First-principles data

1. AlScO3 (#12), uniaxial strain ε = -1.5% along [100]: rigid-ion Morse (force field) average volume per atom 10.8 Å^3/atom; vs expt.: unstrained AlScO3 (Pnma): volume = 9.30 Å³/atom (283 K, diffraction)
2. Ga2InPAs2 (#156): GGA-PBE average volume per atom 24.7 Å^3/atom
3. Ti4C3N (#221), -1.6% (001) biaxial strain: GGA-PBEsol average volume per atom 9.5 Å^3/atom
4. Ga6N5As (Cm): GFN1-xTB (tight binding) average volume per atom 14.6 Å^3/atom
5. Ge5Si3 (#156), uniaxial strain ε = +0.5% along [11-20]: PET-OMAD-S (machine-learned potential) average volume per atom 21.6 Å^3/atom
6. CrWO6 (#6): PBE+D3(BJ) average volume per atom 14.9 Å^3/atom
7. TiZrSr2O6 (#123), ordered P4/mmm structure with 33% unlike-atom pairs: GGA-PBEsol average volume per atom 13.0 Å^3/atom
8. K2AgF4 (C2/m): GGA-PBE average volume per atom 17.9 Å^3/atom; vs expt.: K2AgF4 (Cmce): volume = 17.95 Å³/atom (200 K, diffraction)
9. Mn2PBr (#160): rev-vdW-DF2 average volume per atom 19.4 Å^3/atom
10. Ni4LuP2 (#136), -0.75% (100) biaxial strain: MACE-MPA-0 (machine-learned potential) average volume per atom 12.6 Å^3/atom
11. MoWN2 (#164): GGA-PBEsol (remark: doubtful: the cells may differ in a second way, such as a distortion that only some of them made, so their differences needn't come from the stated change) average volume per atom 9.9 Å^3/atom
12. Al2ScIn3N6 (#157), uniaxial strain ε = -2.4% along [11-20]: PET-MAD-S 1.6 (machine-learned potential) average volume per atom 13.4 Å^3/atom
13. Ni2Pt2SiGe3 (#6): r²SCAN average volume per atom 14.6 Å^3/atom
14. wurtzite MgTe (#186): GGA-PBE average volume per atom 34.4 Å^3/atom; vs expt.: volume = 33.00 Å³/atom (diffraction)
15. Mo3Ge2Si4 (#42): MACE-MPA-0 (machine-learned potential) average volume per atom 14.1 Å^3/atom
16. Hf3Ti3C4 (P3m1), at 16 GPa: WC average volume per atom 12.5 Å^3/atom